First-principles data

As measured, ZrC (cubic, NaCl-type, Fm-3m) has a formation enthalpy of -184.6 kJ/mol. Within DFT (r2SCAN), ZrC (P63mc) is found to have a ΔE_f of -0.50 eV per atom. Within DFT-PBEsol, Eu2SrIrO6 (Fm-3m) is found to have a ΔE_f of -2.03 eV per atom. WSe3 (P-421m) was studied in DFT-PBE, where its density equals 4.016 g/cm³, its mean distance to the closest neighbouring atom equals 2.311 Å, its cell parameter a equals 13.23 Å, its unit-cell parameter c equals 3.977 Å and its average distance from the Se site to its first coordination shell equals 2.861 Å. AuIn2Sb2 (C2/c) was studied in PET-OMat-S (machine-learned potential), where its ΔE_f equals -0.08 eV per atom. Within MACE-MPA-0 (machine-learned potential), PdNi6 (R-3) (+0.75% shear strain between [1-100] and [0001]) is found to have an energy relative to the unstrained structure of 0.145 meV/atom and a shear stress τ of 0.534 GPa. TiHf2O6 (C222) (applied [100]–[010] shear of +2.4%) was studied in PET-OMat-S (machine-learned potential), where its energy relative to the unstrained structure equals 0.707 meV/atom and its shear stress τ equals 0.398 GPa. hexagonal CuSe was studied in PBE+D4, where its average DOS within approximately ±0.4 eV of the Fermi level equals 0.337 states/eV per atom. Measurements on HgO (Imm2) find a volume of 16.13 Å³/atom (diffraction). Within revPBE, HgO (P63mc) is found to have an atomic volume of 18.7 Å³ per atom. ordered Rb0.5Na3.5MnO3 (C2/m) was studied in DFT (r2SCAN), where its largest atomic spin magnetic moment equals 4.280 Bohr magnetons. Within DFT-PBEsol, ordered Ga0.5Al0.5P0.25As0.75 (Cm) (-2% axial strain in the [100] direction) is found to have a cell parameter a of 12.90 Å, a lattice parameter b of 3.983 Å, a unit-cell parameter c of 6.908 Å, a density of 4.262 g/cm³, a mean distance to the closest neighbouring atom of 2.396 Å and a shortest bond length from P to its first coordination sphere of 2.347 Å. Within DFT-PBE, Cr3C2N (P-62m) (-0.8% biaxial strain parallel to (0001)) (remark: doubtful) is found to have an average DOS within approximately ±0.2 eV of the Fermi level of 0.406 states/eV per atom, an energy relative to the unstrained structure of 2.767 meV/atom and a mean in-plane normal stress in the tension-positive convention of -6.119 GPa. Zr9Mn7Tl2In12 (Fm-3m) was studied in DFT-PBE, where its atomic volume equals 20.5 Å³ per atom.